Calculated properties

r2SCAN meta-GGA run on CsZnH3 (P63/mmc) finished: net spin moment = 0.0 μB per atom
r²SCAN+U run on LiReO4 (Cmc21) finished: V/N = 20 A^3/atom; vs experiment: LiReO4 (P-1): volume 14.47 Å³/atom (diffraction)
r²SCAN+rVV10 run on NiMnO₂F₂ (Cmmm) finished: net spin moment = 0.0 μB per atom
HSE06 hybrid DFT run on Cs2Ge2O3 (I213) finished: computed E_g^dir = 2.40 eV
DFT (PBE) run on YCo₂B₂ (C2/c) finished: V/N = 12 A^3/atom; vs experiment: YCo2B2 (I4/mmm): volume 11.84 Å³/atom (diffraction)
DFT (PBE) run on AlVO₃ (R32) finished: largest atom-resolved magnetic moment = 1.48 Bohr magnetons, magnetization = 0.49 T, magnitude of the spin polarization at the Fermi level = 100 %, energy gain of the FM state over the most stable alternative spin configuration = 4.2 meV per magnetic atom
r2SCAN meta-GGA run on Pd₃F₈ (C2/m) finished: net spin moment = 0.0 μB per atom
r²SCAN+rVV10 run on AlSiTe₃ (R3̄) finished: V/N = 29 A^3/atom